Simulation summary

| Compound | Symmetry | Case | Method | Calculated bandgap energy [eV] | measured |
|---|---|---|---|---|---|
| rhombohedral Bi₂SeS₂ | R-3m | - | HSE | 1.4 | - |
| tetragonal CdBeSe₂ (cadmium beryllium selenide) | I-42d | - | QSGW | 3.7 | - |
| monoclinic ScRe₃N₆ (scandium rhenium nitride) | Cm | - | r²SCAN | 0.2 | - |
| tetragonal Sr₂BeSbAs | I4₁22 | - | HSE | 0.5 | - |
| trigonal NaCuZnTe₂ (sodium copper zinc telluride) | P3m1 | - | SCAN | 0.5 | - |
| orthorhombic BiMg₂VO₆ (bismuth magnesium vanadium oxide) | Pnma | - | HSE | 4.6 | - |
| HfZrO4 | Pmma | - | HSE | 5.7 | - |
| trigonal Li₁₂Ag₃₆Po₅Te₂ | P-3 | - | r²SCAN | 0.0 | - |
| monoclinic K₁₆ZnO₂(CN₂)₇ | C2/m | - | HSE | 4.2 | - |
| tetragonal AgF₂ (silver fluoride) | I4/mcm | - | HSE | 1.0 | AgF2 (alpha-AgF2, Pbca): band gap = 2.2 eV (ceramic, spectroscopic ellipsometry) |
| monoclinic Mg₂NiW₂TeO₁₂ | P2/c | - | HSE | 4.5 | - |
| trigonal PbTa₂O₆ (lead tantalum oxide) | P-31m | - | r²SCAN | 3.1 | - |
| orthorhombic NiPt₆Zn₂ intermetallic | Amm2 | - | r²SCAN | 0.0 | - |
| trigonal PbHfN₂ (lead hafnium nitride) | P-3m1 | - | HSE | 0.9 | - |
| tetragonal LiGaGeSe₄ | I-4 | - | r²SCAN+rVV10 | 2.2 | - |
| Ni4GaSi7 | P-43m | - | GGA-PBEsol | 0.0 | - |
| tetragonal Ir₄Be₃Zn intermetallic | P4/mmm | - | r²SCAN | 0.0 | - |
| orthorhombic ZnSiN₂ | - | start: r²SCAN | GW (G0W0 from r²SCAN) | 5.2 | - |
| monoclinic Zn₄(NH₂)(OH)₂F₅ | Pm | - | HSE | 4.5 | - |
| monoclinic RbAuTi₂Nb₂O₁₀ | P2₁/m | - | HSE | 3.0 | - |
| monoclinic AlAsO₄ | P2₁/c | - | r²SCAN | 4.4 | - |
| rhombohedral SrNi₇Al₈ intermetallic | R-3m | - | r²SCAN | 0.0 | - |
| ZrPb2 | P6222 | - | HSE | 0.0 | - |
| orthorhombic Ba₂PbO₄ (barium lead oxide) | Cmce | - | HSE | 2.6 | Ba2PbO4 (tetragonal, I4/mmm): band gap = 1.7 eV (powder) |